First-principles data

PET-OMat-S (machine-learned potential) gives LiCrS2 [C2/m, monoclinic] a mean atomic volume of 15.9 Å³/atom. Measurements on LiCrS2 (P-3m1) find a volume of 15.57 Å³/atom (diffraction). r2SCAN meta-GGA gives VPt3 [Pm-3m] (remark: doubtful) a mean Fermi velocity ⟨vF⟩ of 2.949 10⁵ m/s. rVV10 predicts that In4Te2SeS [R3m] (+2.25% biaxial strain in the (0001) plane) has a mean atomic volume of 33.5 Å³/atom. vdW-DF2 gives Hg2Sn2AsSb3 [C2, monoclinic] a mean atomic volume of 38.5 Å³/atom. AM05 predicts that PdFe2Te4 [C2/m, monoclinic] (all spins aligned parallel) has a largest single-site spin moment (m_max) of 1.040 μB. rVV10 predicts that C4H6Cl10Ge4 [P-1, triclinic] ([010] axis strained by +1%, remaining dimensions unchanged) has a calculated energy band gap of 3.39 eV. MN15 predicts that Ge4SPoTe2 [Fmm2, orthorhombic] (+0.8% equibiaxial strain in (001)) has a calculated Eg (direct) of 1.893 eV. MACE-MPA-0 (machine-learned potential) predicts that rock-salt zinc telluride [Fm-3m, cubic] has an aggregate compressional wave velocity VP of 3.386 km s⁻¹, a transverse sound velocity vt of the polycrystalline aggregate of 1.820 km s⁻¹ and a ΘD (elastic) of 210.0 K. When ZnTe (F-43m) is measured, the longitudinal speed of sound is 3.8 km/s (298 K). When ZnTe (zinc blende, F-43m) is measured, the Debye temperature is 215 K (effective value from Lamb-Mössbauer factor, 67Zn Mössbauer recoil-free fraction). DFT (PBEsol) predicts that SrMnPb [P4/nmm, tetragonal] (at the lattice parameters of SrMnGe) (remark: doubtful) has a magnetocrystalline anisotropy energy (MAE, easy axis positive) of -0.277 meV per atom and a magnetocrystalline anisotropy energy density (positive for an easy axis) of -1.869 MJ/m³. HSE06+D3(BJ) gives VSnSe3Te [Pm, monoclinic] a magnetic moment of 0.24 μB per atom. AM05 predicts that Mg2PbHg4Te7 [R3m, rhombohedral] (remark: doubtful: it includes the strain energy of another functional's geometry) has a formation energy per atom of -0.36 eV atom⁻¹. rSCAN predicts that CsLaSi2O6 [P4/mmm, tetragonal] (remark: doubtful: it includes the strain energy of another functional's geometry) has a formation energy per atom of -2.57 eV atom⁻¹. r²SCAN+SOC predicts that Mg2TiNbIr2Zn2 [P-4m2] has a mean atomic volume of 15.4 Å³/atom. r2SCAN meta-GGA gives Pb6S2SeTe3 [Pmmm, orthorhombic] (-0.75% equibiaxial strain in (001)) an energy relative to the unstrained structure of 1.042 meV per atom and an average of the two in-plane principal stresses (tension taken as positive) of -0.715 GPa. rMGGAC gives Hf4CdC2As [P-6m2, hexagonal] an electronic density of states near the Fermi level (within about 0.2 eV) of 0.425 states/eV per atom. rVV10 gives C18H10F3NO6S4 [P-1, triclinic] (P = 3 GPa) a unit-cell edge length a of 7.660 Å, a unit-cell edge length b of 7.534 Å, a c-axis lattice parameter of 16.03 Å, a density ρ of 2.058 g cm⁻³, an average nearest-neighbor distance ⟨dNN⟩ of 1.277 Å and a shortest O–neighbor distance in the first coordination shell of 1.223 Å. Experimentally, C18H10F3NO6S4 (P-1) has a = 7.893, b = 8.096, c = 16.569 Å (single crystal, 300 K, single-crystal X-ray diffraction, on the paper's own axes). PBEsol+DMFT predicts that YTi2N3 [I4/mmm, tetragonal] has a maximum dynamically screened moment of a d shell in the paramagnetic state of 0.113 μB, a max. instantaneous d moment of 1.419 μB and a mass enhancement m*/m of 1.214. r²SCAN-L predicts that Sc3AlO [Pm-3m, cubic] (-3% equibiaxial strain in (111)) has an electronic density of states near the Fermi level (within about 0.2 eV) of 0.641 states/eV per atom, an energy relative to the unstrained structure of 24.35 meV per atom and an average of the two in-plane principal stresses (tension taken as positive) of -7.723 GPa. r²SCAN+D3(BJ) gives octafluoronaphthalene (C10F8) (P = 1.5 GPa) (remark: doubtful: two programs disagree under rVV10) a unit-cell edge length a of 8.518 Å, a c-axis lattice parameter of 8.291 Å and a change in cell volume of -9.169 %. r2SCAN meta-GGA gives LiYbAg2Sb2 [P-3m1, trigonal] (+1.5% equibiaxial strain in (0001)) (remark: doubtful: the average over energy may be far from the value at the Fermi level itself, and can even change the other way) an electronic density of states near the Fermi level (within about 0.2 eV) of 1.077 states/eV per atom. DFT (PBEsol) gives Y2Rh2Co [Immm, orthorhombic] (P = 15 GPa) a mean atomic volume of 16.8 Å³/atom. vdW-DF2 predicts that Sc4IrCoPd2 [R-3m, rhombohedral] (remark: doubtful: it includes the strain energy of another functional's geometry) has a formation energy per atom of -0.80 eV atom⁻¹. SCAN+rVV10 predicts that NbZrW2C4 [Imma, orthorhombic] (Imma-type order, 46% pairs of dissimilar atoms) has a calculated energy band gap of 0.00 eV. DFT (PBEsol) predicts that gamma′-AlCo3 (+3% (001) biaxial strain, out-of-plane dimension fixed) has a calculated energy band gap of 0.00 eV.